Simulation summary

CaMgGe (Pnma), (101) surface; r2SCAN; ΔE_ads of undissociated NH3 at the r²SCAN level: -0.90 eV
LiTa3O8 (C2/c); a fit to the RPA's screening (on r2SCAN's bands); inverse screening length: 1.39 Å⁻¹
VXe15N16H16O48F32 (Cm); r2SCAN; E_f: -0.59 eV per atom
barium tetragermanate-type BaSi4O9 (P321), point defect Ni_i; r2SCAN, against HSE06's band edges; donor level below the CBM: 1.84 eV; deepest defect level measured from the nearest band edge: 2.27 eV
K2Ca2Si2O7 (P63/mcm); r2SCAN; E_f: -2.91 eV per atom
Cd2SiS4 (I-42m); r2SCAN; bulk modulus: 38 GPa
zirconium molybdate (C2/m), gap: HSE06; the Bethe-Salpeter equation (on r2SCAN's bands, from HSE06's gap); optical gap (first bright exciton, based on the HSE06 fundamental gap): 3.38 eV
YTaRu2 (Fm-3m), (110) face; r2SCAN; energy of oxygen adsorption with the regularized-restored SCAN (r²SCAN) functional: -2.314 eV
Ag8Mg16Al7SbTe32 (I-42m); a learned potential, harmonic, on a structure that the potential relaxed and DFT didn't; lowest zone-center optical phonon frequency (MLIP, imaginary shown as negative): 22 1/cm; ML-potential frequency of the top Gamma-point phonon excluding the LO shift: 333 1/cm; lowest cell-doubling zone-boundary phonon frequency (MLIP, imaginary modes shown as negative): 12 1/cm; MLIP minimum phonon frequency ω_min (negative if imaginary, otherwise 0): 0 1/cm; highest phonon frequency from a machine-learned interatomic potential: 335 1/cm; average vibrational frequency calculated with a machine-learned force field: 151 1/cm
CsSnSe3 (P-1); r2SCAN+rVV10; average volume per atom: 33.9 Å3/atom
Ta5W2 (R-3m); r2SCAN; E_f: -0.07 eV per atom
antimony tetroxide (Pnna); r2SCAN; average volume per atom: 13.2 Å3/atom [lab value: volume = 12.77 Å³/atom (diffraction)]
KPt5 (P6/mmm), (11-20) face; r2SCAN; work function φ: 4.33 eV
LiZn2AlSe4 (I-42m); the study of doping limits (r2SCAN, against HSE06's band edges); n-type pinning energy below the CBM: 0.527 eV; p-type doping limit relative to the valence band maximum: 0.73 eV
Ca2NiIn8 (P4/mmm), (001) surface; r2SCAN (remark: on the CaIn side of (001), S next to Ca, H to In); r2SCAN energy of H2S fragments coadsorbed on neighboring sites: -0.69 eV
full-Heusler Fe2NbGa (Fm-3m); r2SCAN; shear modulus of elasticity: 89 GPa; elastic modulus: 223 GPa
YSc2N3 (C2/m), point defect V_N^{×}, in the nitrogen-rich limit; r2SCAN; defect formation enthalpy ΔHf: 2.83 eV
Ni3S8 (R-3), (01-12) face; r2SCAN+rVV10; surface energy γ: 0.77 J/m2
osbornite (titanium nitride), (100) face; PET-MAD, on structures that it relaxed and DFT didn't (remark: on (100), with the saddle 0.03 eV below the gas); dissociative adsorption barrier of gas-phase H2O (MLIP, on MLIP-relaxed structures): 0.00 eV
Zr3Si (P42/n), (110) face; r2SCAN+rVV10; surface energy γ: 2.04 J/m2
Co7Pt (Fm-3m), (111) face; RPBE (remark: on the Co side of (111), next to Co); Ea(N2(g) dissociative adsorption, RPBE): 1.66 eV; dissociation barrier of adsorbed N2 (RPBE): 1.89 eV; ETS for N2 dissociation in RPBE: 1.664 eV; RPBE dissociative adsorption energy of N2 (adjacent fragments): 1.14 eV
TiMnSi2 (Pbam); r2SCAN; E_f: -0.58 eV per atom
CoIrBe2 (Fm-3m), (111) face; r2SCAN; surface energy γ: 2.66 J/m2
MnSc2O4 (Fd-3m); r2SCAN+U; highest magnetic moment on any atom: 4.12 μB; magnetisation μ0M: 0.00 T; energy of the lowest non-ferromagnetic order relative to the ferromagnetic state: -6 meV per magnetic atom
TaGa (Cmcm), (150) surface; r2SCAN; work function φ: 3.94 eV
Cu4FeGe2S7 (C2); r2SCAN; highest magnetic moment on any atom: 3.20 μB; magnetisation μ0M: 0.00 T; energy of the lowest non-ferromagnetic order relative to the ferromagnetic state: -6 meV per magnetic atom
ScNi3Si2 (C2/m), (11-3) face; the study of adsorption in BEEF-vdW (on RPBE's structures); σ(E_ads) of OH from the BEEF-vdW ensemble: 0.22 eV; BEEF-vdW error estimate for E_ads(Cl): 0.16 eV; BEEF-vdW ensemble uncertainty in the adsorption energy difference between Cl and OH: 0.11 eV
MgZn4Te5 (P3m1), (10-11) surface; r2SCAN+rVV10; surface energy γ: 0.45 J/m2
U2GaAl3 (R-3m); r2SCAN; spin polarization P of the electric current (P < 0 for minority spin): 0.00 %; lowest Drude plasma frequency in any crystal direction: 2.31 eV; highest Drude plasma frequency along any direction: 2.35 eV; resistivity × mean free path (ρλ): 22.0 10⁻¹⁶ Ω m²; resistivity–mean free path product along the most favorable axis: 21.8 10⁻¹⁶ Ω m²; worst-axis ρλ product: 22.2 10⁻¹⁶ Ω m²
double perovskite Ba2ScTaO6 (Fm-3m), (100) face, atoms: as cut, against: Si; r2SCAN+rVV10 (remark: from the mean of two faces 2.2 eV apart); ionisation energy I at the semilocal level: 4.72 eV; electron affinity at the semilocal level: 1.08 eV; semilocal conduction band offset relative to Si: 3.50 eV; hole barrier height from Si (semilocal DFT): -0.59 eV; semilocal min(CBO, VBO) vs. Si: -0.59 eV
Al2VO5 (Cmcm), start: r²SCAN+U; spin-polarised G₀W₀@r2SCAN+U; energy of the lowest unoccupied d state above the CBM (G0W0 from r2SCAN+U): 0.00 eV
Sc3InS6 (C2/c); r2SCAN; shear modulus of elasticity: 37 GPa; elastic modulus: 92 GPa